crystal  space group  system  method  remark  result  measured
AuTlSe$_2$  I-4m2, No. 119  (1 0 0) slab, 9.2 Å film  r²SCAN  -  computed energy gap 0.0 eV  -
LuOs$_2$Si$_2$  I4/mmm, No. 139  -  GGA-PBE  doubtful: it includes the strain energy of another functional's geometry  enthalpy of formation -0.6 eV atom⁻¹  -
rock-salt SrS  Fm-3m, No. 225  (0 0 1) slab, 12.0 Å film  r²SCAN  -  CBM depth below vacuum 1.9 eV  -
NbW$_2$CN$_2$  P-6m2, No. 187  $\mathrm{Bi_{W}}$ center, under -2.4% of biaxial strain in the (0001) plane (on the ordered crystal's own axes), 1 in 8  LDA  doubtful: it includes the strain energy of another functional's geometry  substitution energy E$_{sub}$ 8.4 eV  -
RhRu$_2$  P-3m1, No. 164  (0001) slab, 13.2 Å film  PW91  -  average DOS within approximately ±0.2 eV of the Fermi level 1.399 states/eV per atom  -
PtNi4Al5  P4/mmm  (110) surface, 6.1 Å film  GGA-PBE  doubtful: it includes the strain energy of another functional's geometry  surface formation energy 1.6 J/m2  -
wurtzite MgTe  P6$_3$mc, No. 186  (10-10) slab, 16.0 Å film  GGA-PBE  -  surface formation energy 0.3 J/m2  -
Mo$_4$SSe$_7$  P3m1, No. 156  $\mathrm{v_{Mo}}^{0}$ center (site 2 of 4), 36-atom cell, from the pure elements  SevenNet-l3i5+D3(BJ) (machine-learned potential)  -  energy of formation 3.6 eV  -
K$_3$SbS$_4$  I-43m, No. 217  -  GGA-PBEsol  -  mean atomic volume 28 Å3/atom  K3SbS4 (Cmc21): volume 29.12 Å³/atom (diffraction)
Fe$_2$VN$_3$  P3m1, No. 156  $\mathrm{Mn_{V}}$ center, 1 in 4  GGA-PBEsol  -  average DOS within approximately ±0.4 eV of the Fermi level 0.716 states/eV per atom; degree of spin polarisation around E$_F$ -3.86 %; largest single-site spin moment (m$_{max}$) 1.333 μ_B  -
InGaO$_3$  Cm, No. 8  -  SevenNet-l3i5 (machine-learned potential)  -  mean atomic volume 12 Å3/atom  InGaO3 (P63/mmc): volume 11.42 Å³/atom (diffraction)
Hf$_5$CN$_4$  I4/m, No. 87  $\mathrm{v_{Hf}}^{0}$ center (next to 2 C and 4 N), 30-atom cell, from the pure elements  SevenNet-0 (machine-learned potential)  -  energy of formation 3.0 eV  -
VSSe  P6$_3$mc, No. 186  two-dimensional crystal, 1 layer  PBE+D3(BJ)  doubtful  valence band maximum below the vacuum level 5.8 eV  -
Ta$_2$WRu  P4/mmm, No. 123  (1 1 0) slab, 11.2 Å film  r²SCAN+SOC  -  work function Φ 4.7 eV  -
HfZrSe4  C2/m  -  rev-vdW-DF2  doubtful: it includes the strain energy of another functional's geometry  enthalpy of formation -1.4 eV atom⁻¹  -
W$_4$Mo  -  (100)-oriented slab, about 13 Å thick ({211} on the underlying cubic axes), with Nb for the outermost W  GGA-PBEsol  -  average DOS within approximately ±0.2 eV of the Fermi level 0.692 states/eV per atom  -